Simulation summary

compound  space group  system  measured  method  remark  result
La2GeI2  P-3m1  temperature: 300  -  r2SCAN+D4  -  largest principal value of the lattice thermal conductivity tensor at room temperature from r²SCAN with van der Waals interactions 4.8 W m-1 K-1; lowest directional κL at room temperature (r2SCAN, phonon BTE) 0.57 W m-1 K-1; r2SCAN+rVV10 anisotropy ratio (max/min) of the lattice thermal conductivity at room temperature 8.4; Tr(κL)/3 of the isotopically pure material at room temperature (BTE, r2SCAN functional) 3.39 W m-1 K-1; mean phonon Γ/ω (r2SCAN+vdW, 300 K) 1.2 %; fractional contribution of intermode tunnelling to κph at room temperature from the phonon Boltzmann equation in r2SCAN 2 %
PbSb2Te4  R-3m  -  -  optB86b-vdW  -  formation energy per atom -0.2 eV atom⁻¹
Cs3AuSn4  Pmmn  -  -  r2SCAN  -  formation energy per atom -0.4 eV atom⁻¹
Ca2SnAsBr5  P3m1  -  -  r2SCAN+rVV10  -  effective mass of electrons 0.17 mₑ
LaReH9  P-6m2  -  -  PBEsol  -  formation energy per atom -0.3 eV atom⁻¹
RaAu  Cmcm  -  -  r2SCAN  -  average volume per atom 36 Å³/atom
V14OsSb  Pm-3m  -  -  PBEsol  -  mean linear thermal expansion coefficient at room temperature (full QHA, PBEsol) 7.8 ppm/K; PBEsol percentage of the other modes' thermal expansion cancelled at room temperature by phonons that stiffen on expansion 0.0 %
scandium oxychloride  R-3m  -  -  HSE06  -  theoretical min. direct gap 5.98 eV
Cs2NiI6  I4/mmm  -  -  r2SCAN+rVV10  without LO-TO splitting  highest optical phonon frequency at Γ 245 cm⁻¹
Zn6SnO8  Fm-3m  -  -  r2SCAN  -  mass density 6.65 g/cm³; ΔE vs. competing phases 139 meV/atom; atomization energy per atom 3.87 eV atom⁻¹
Hf2N2S  P-3m1  -  -  r2SCAN  -  average volume per atom 14 Å³/atom
Ti(SCN)2Cl2  P-1  -  -  r2SCAN, of the electrons alone, at long wavelengths  -  RI 2.337; n_max − n_min 1.078
CsInCl3  Fm-3m  -  -  r2SCAN+rVV10  -  magnetic moment per atom 0.0 μB per atom
KCdAs3O6  P3  -  -  r2SCAN  -  ΔE vs. competing phases 90 meV/atom
BaPdSi3  I4mm  -  -  r2SCAN  -  formation energy per atom -0.5 eV atom⁻¹
NbOBrCl  C2/c  -  -  r2SCAN  -  theoretical band-gap energy 1.1 eV
Li2Hg2Al  R-3m  -  -  r2SCAN, for the best-conducting or the mean polarisation  -  energy of the first plasmon for the polarisation of highest conductivity or averaged over polarisations 9.83 eV
CaC2-type lutetium dicarbide  I4/mmm  -  -  r2SCAN, for the best-conducting or the mean polarisation  -  energy of the first plasmon for the polarisation of highest conductivity or averaged over polarisations 3.10 eV
Hf3C2As  P6_3/mmc  wavelength: 633, thickness: 10  -  PBEsol, from the optical spectrum  -  Drude plasma frequency 4.17 eV
BaAuSi  P-6m2  -  -  PBEsol  -  theoretical band-gap energy 0.0 eV
SbIO6  Pn-3  -  -  HSE06  -  theoretical band-gap energy 2.8 eV
LaCuSi  P-6m2  -  LaCuSi (P63/mmc): volume = 21.41 Å³/atom (diffraction)  PBEsol  -  average volume per atom 21 Å³/atom
MoAsTe  P6_3/mmc  -  -  r2SCAN+rVV10  -  theoretical band-gap energy 0.7 eV
zinc telluride  R3m  -  ZnTe (F-43m): band gap = 2.39 eV (2 K)  HSE06  -  theoretical band-gap energy 2.2 eV